{"compound": "LiBeN", "space_group": "P4/nmm", "method": "r2SCAN", "remark": "without LO-TO splitting", "ω_max(Γ) [cm-1]": 907}
{"compound": "KNaPdTe2", "space_group": "Cmc21", "method": "r2SCAN", "remark": "without LO-TO splitting", "ω_max(Γ) [cm-1]": 196}
{"compound": "CsBi(SO4)2", "space_group": "P-3", "method": "r2SCAN+rVV10", "remark": "without LO-TO splitting", "ω_max(Γ) [cm-1]": 1268}
{"compound": "lithium peroxide", "space_group": "P6̄m2", "method": "r2SCAN", "remark": "without LO-TO splitting", "ω_max(Γ) [cm-1]": 841, "experiment": "Li2O2 (P63/mmc): highest zone-centre phonon = 790 cm⁻¹ (powder, Raman)"}
{"compound": "Hf₃Cl₁₀", "space_group": "P1̄", "method": "r2SCAN+rVV10", "remark": "without LO-TO splitting", "ω_max(Γ) [cm-1]": 352}
{"compound": "NaLuO2", "space_group": "R-3m", "method": "r2SCAN", "remark": "without LO-TO splitting", "ω_max(Γ) [cm-1]": 510}
{"compound": "Y₂OS₂", "space_group": "P2₁/c", "method": "r2SCAN", "remark": "without LO-TO splitting", "ω_max(Γ) [cm-1]": 516}
{"compound": "LiBaCoH6", "space_group": "Cm", "method": "r2SCAN", "remark": "without LO-TO splitting", "ω_max(Γ) [cm-1]": 1838}